Calculated properties

| formula | symmetry | case | functional | remark | result | measured |
|---|---|---|---|---|---|---|
| SnVS<sub>2</sub>Se<sub>2</sub> | Pm, No. 6 | atomically thin sheet, 1 layer thick | r2SCAN+D3(BJ) | - | mean distance to the nearest neighbour 2.468 Å; height between the outermost atoms 3.039 Å; lattice constant a 3.516 Å; lattice constant b 6.380 Å | - |
| LiHg2AlSe4 | I-4 | Ag substituting for Hg (site 1 of 2), 1 in 10 | r2SCAN+D3(BJ)-ATM | - | substitution energy 1.10 eV | - |
| Ag<sub>4</sub>Au<sub>3</sub> | - | (001) surface slab, t ≈ 12 Å, outermost Ag atoms replaced with Pd | DFT-PBEsol | - | mean distance to the nearest neighbour 2.741 Å; height between the outermost atoms 10.59 Å; distance from a replaced site to the nearest atom of the rest of the film 2.716 Å | - |
| C15 Co<sub>2</sub>Nb | Fd-3m, No. 227 | substitutional As impurity at the Co site (AsCo), site fraction 1/16 | DFT-HSE06 | - | density of states within about 0.4 eV of the Fermi level 0.708 states/eV per atom | - |
| Rb2Al2Se3S | P1 | - | DFT-r2SCAN | - | volume 31.2 Å³ per atom | - |
| AlCoBe<sub>4</sub> | F-43m, No. 216 | neutral vacancy on the Co sublattice (VCo), 48-atom simulation cell, with respect to the elemental phases | PET-OMat-S (machine-learned potential) | - | formation energy 3.56 eV | - |
| Ga3TeSeS | Cm, No. 8 | ultrathin sheet, layer count 2 | HISS+SOC | - | theoretical band gap 2.15 eV | - |
| Rh<sub>3</sub>IrMg<sub>4</sub> | R-3m, No. 166 | substitutional Al impurity at the Mg site (AlMg) (next to 3 Ir and 5 Rh), site fraction 1/16 | mBEEF | doubtful: it includes the strain energy of another functional's geometry | substitution energy -1.94 eV | - |
| Dy3PdIn5 | P-62m | - | DFT-r2SCAN | - | density of states within about 0.4 eV of the Fermi level 0.794 states/eV per atom; spin polarisation near the Fermi level -58.43 %; largest spin moment on one atom 4.753 μB | - |
| Zn<sub>2</sub>Sn<sub>4</sub>Pb<sub>2</sub>SeS<sub>7</sub> | P1, No. 1 | - | DFT-PBEsol | - | hole mass (harmonic mean over directions) 0.372 m_e; energy of mixing from PbSn2ZnS4 and PbSn2ZnSe4 in the Cm structure -1.713 meV/atom | - |
| LiGeSe2 | P-1 | - | BEEF-vdW | - | theoretical widest gap near the Fermi level 1.224 eV; theoretical gap between filled and empty levels 1.224 eV | band gap = 2.08 eV (UV-visible-NIR diffuse reflectance) |
| RhNb<sub>3</sub> | Fm-3m, No. 225 | (1 1 0) surface plane, film thickness 6.8 Å | BEEF-vdW | doubtful: it includes the strain energy of another functional's geometry | surface energy 2.37 J/m² | - |
| Sc2N | P63mc | (11-20) surface, 8.0 Å film | DFT-HSE06 | doubtful: it includes the strain energy of another functional's geometry | surface energy 1.70 J/m² | - |
| silicon diselenide | P2<sub>1</sub>/c, No. 14 | substitutional Ir impurity at the Si site (IrSi) (site 2 of 2), site fraction 1/8 | DFT-PBEsol | doubtful | net spin moment of the cell 0.108 μB; largest spin moment on one atom 0.051 μB | - |
| Cu<sub>4</sub>Ni<sub>3</sub>CoMo<sub>2</sub>Nb<sub>6</sub> | Fmm2, No. 42 | - | DFT-HSE06 | - | theoretical band gap 0.00 eV | - |
| CuScSrSSe<sub>2</sub> | Cmcm, No. 63 | - | DFT-r2SCAN | - | lattice constant a 3.939 Å; lattice constant b 13.29 Å; lattice constant c 9.926 Å; density 4.934 g/cm³; mean distance to the nearest neighbour 2.527 Å; shortest distance between two atoms 2.329 Å | - |